Benchmark for DyHg (Pm-3m)

Volume: calculated: DFT-r2SCAN 25.11 Å³/atom; DFT-PBEsol 25.08 Å³/atom; MACE-MPA-0 (machine-learned potential) 25.77 Å³/atom | expt.: 24.84 Å³/atom (diffraction)
Lattice constant a: calculated: DFT-PBEsol 3.688 Å | expt.: 3.676 Å (CsCl type, 298 K)